rock-salt YAs: theory against experiment

Density
- calculated, PBE: 5.502 g/cm³
- calculated, PBEsol: 5.727 g/cm³
- calculated, revTPSS: 5.59 g/cm³
- calculated, r2SCAN: 5.51 g/cm³
- calculated, r2SCAN+rVV10: 5.56 g/cm³
- calculated, HSE06: 5.53 g/cm³
- lab: 5.59 g/cm³ (cubic)

Cohesive energy
- calculated, PBE: 5.15 eV/atom
- calculated, the RPA on formation and cohesion (on r2SCAN's orbitals): 5.27 eV/atom
- calculated, r2SCAN+rVV10: 5.53 eV/atom
- calculated, r2SCAN: 5.31 eV/atom
- lab: 1043 kJ/mol, or 5.405 eV per atom (heats of formation)

Lattice constant a
- calculated, PBE: 5.826 Å
- calculated, r2SCAN: 5.825 Å
- calculated, PBEsol: 5.749 Å
- lab: 5.786 Å (NaCl type)
- lab: 5.796 Å (NaCl structure)

Formation energy
- calculated, revTPSS: -1.681 eV/atom
- calculated, PBE: -1.57 eV/atom
- calculated, SevenNet-l3i5 (machine-learned potential): -1.56 eV/atom
- calculated, r2SCAN: -1.816 eV/atom
- calculated, LDA: -1.661 eV/atom
- calculated, PBEsol: -1.594 eV/atom
- calculated, r2SCAN+rVV10: -1.831 eV/atom
- calculated, AM05: -1.617 eV/atom
- calculated, MACE-MPA-0 (machine-learned potential): -1.557 eV/atom
- calculated, the RPA on formation and cohesion (on r2SCAN's orbitals): -1.73 eV/atom
- calculated, PET-OMat-S (machine-learned potential): -1.559 eV/atom
- calculated, HSE06: -1.772 eV/atom
- lab: -324 kJ/mol, or -1.68 eV/atom (formation enthalpy, 298 K, thermochemical tables)

Volume
- calculated, r2SCAN+rVV10: 24.45 Å³/atom
- calculated, WC: 23.81 Å³/atom
- calculated, PW91: 24.67 Å³/atom
- calculated, PET-MAD-S 1.6 (machine-learned potential): 24.65 Å³/atom
- calculated, r2SCAN: 24.7 Å³/atom
- calculated, PBEsol: 23.75 Å³/atom
- calculated, vdW-DF2: 26.46 Å³/atom
- calculated, MS-PBEl: 24.85 Å³/atom
- calculated, PBE: 24.72 Å³/atom
- calculated, PBE+SOC: 24.72 Å³/atom
- calculated, LDA: 23.11 Å³/atom
- calculated, HSE06: 24.53 Å³/atom
- calculated, revTPSS: 24.32 Å³/atom
- calculated, AM05: 23.78 Å³/atom
- lab: 24.21 Å³/atom (diffraction)